Calculated properties

When BaCaNI (R3m) is calculated with HSE06, the computed band gap Eg is 2.64 eV.
Experimentally, CsHSO4 (P21/c) has a volume of 16.35 Å³/atom (diffraction). We ran r2SCAN+rVV10 on CsHSO4 (P21/m) and found that its cell volume per atom is 15.4 Å³/atom.
We ran r²SCAN on LiSrLaH6 (F-43m) and found that its cell volume per atom is 10.9 Å³/atom.
When MgHfO3 (R3c) is calculated with LDA, the D_calc is 7.58 g/cm3.
We ran HSE06 on Mg2PtTe2I4 (P-3m1) and found that its computed band gap Eg is 1.14 eV.
We ran HSE06 on SnAsBr (P-3m1) and found that its computed band gap Eg is 1.49 eV.
We ran r2SCAN+rVV10 on MnAs2 (I2_12_12_1) and found that its cell volume per atom is 21.6 Å³/atom.
When Cs2PbBi2Te5 (R3m) is calculated with r2SCAN+rVV10 (remark: without LO-TO splitting), the highest-frequency Γ mode without LO–TO splitting is 139 cm-1.
When Ta2BeGe2 (P4/mbm) is calculated with PBEsol, the cell volume per atom is 15.2 Å³/atom.
We ran r2SCAN+D4 on Cu2WSe4 (I-42m) and found that its electron density-of-states effective mass is 2.61 m_e, its smallest vertical gap to the next band up among states near the conduction band edge is 0.00 eV, its electron effective mass in the lightest direction is 1.46 m_e, its effective electron mass mn* in the direction of largest mass is 3.70 m_e, its interband spacing to the next-higher band at the electron band edge is 0.04 eV and its hole DOS mass is 2.83 m_e.
When Sc3Pd2Bi3 (P3m1) (element: Pd) is calculated with r2SCAN, with a core hole, the site-averaged palladium 3d5/2 XPS binding energy calculated with a core hole is 337.28 eV and the maximum Pd 3d5/2 BE difference between sites is 0.01 eV.
When LiZnP (P6_3mc) is calculated with HSE06, the computed direct band gap is 2.04 eV.
We ran HSE06 on Cs2RhTlH6 (Fm-3m) and found that its magnetic moment is 0.00 Bohr magnetons per atom.
We ran r2SCAN+U on P2-NaCoO2 (P63/mmc) and found that its cell volume per atom is 9.3 Å³/atom.
When RuRh2H8 (P4/mmm) is calculated with r²SCAN, the electron-phonon-coupling-weighted log-average phonon energy is 33.9 meV and the electron–phonon coupling constant times mean square phonon energy in r2SCAN is 676 meV².
When Tl3TaS4 (I-43m) is calculated with HSE06, the ΔEf is -0.76 eV atom⁻¹.